{"compound": "Be", "space_group": "P63/mmc", "system": "+1.5% biaxial strain in the (10-10) plane", "method": "PBEsol", "dimensionless electron–phonon coupling λel-ph": 0.173, "electron mean free path at room temperature [nm]": 56.82, "observed": "unstrained Be (P63/mmc): electron–phonon coupling constant = 0.23 (by McMillan's formula, from measured Tc with mu* = 0.13)"}
{"compound": "TiWN2", "space_group": "P-6m2", "method": "LDA", "atomic volume [Å³ per atom]": 9.5}
{"compound": "Hf", "space_group": "Im-3m", "method": "PBEsol", "atomic volume [Å³ per atom]": 21.2, "observed": "Hf (P63/mmc): volume = 22.38 Å³/atom (diffraction)"}
{"compound": "MgGeN2", "space_group": "P3m1", "system": "+0.8% biaxial strain in the (0001) plane", "method": "PET-MAD-S 1.6 (machine-learned potential)", "atomic volume [Å³ per atom]": 12.1}
{"compound": "B2 RuAl", "system": "under uniaxial strain of -0.8% in the [110] direction", "method": "PBEsol", "electron-phonon resistivity at 300 K [μΩ cm]": 6.7, "observed": "unstrained RuAl (Pm-3m): resistivity = 14.3 μΩ cm (polycrystal, 300 K, van der Pauw)"}
{"compound": "TiNbC", "space_group": "#156", "method": "PBEsol", "remark": "without LO-TO splitting", "highest phonon wavenumber at q = 0 (without LO–TO splitting) [cm^-1]": 633}
{"compound": "rock-salt LiCl", "system": "biaxial ε∥ = +1.5%, (110) plane", "method": "HSE06@PBE", "calculated lowest direct bandgap [eV]": 7.562, "observed": "unstrained LiCl (Fm-3m): band gap = 9.5 eV (approximate, exciton absorption not clearly separated, optical absorption)"}
{"compound": "ordered Sn₀.₂₅Si₀.₇₅", "space_group": "#115", "method": "PET-OMAD-S (machine-learned potential)", "VRH shear modulus G [GPa]": 35.34, "Young's modulus E in the Hill approximation [GPa]": 90.98, "second-order elastic constant C11 [GPa]": 127.2, "second-order elastic constant C12 [GPa]": 34.51, "second-order elastic constant C13 [GPa]": 53.36, "second-order elastic constant C33 [GPa]": 104.6}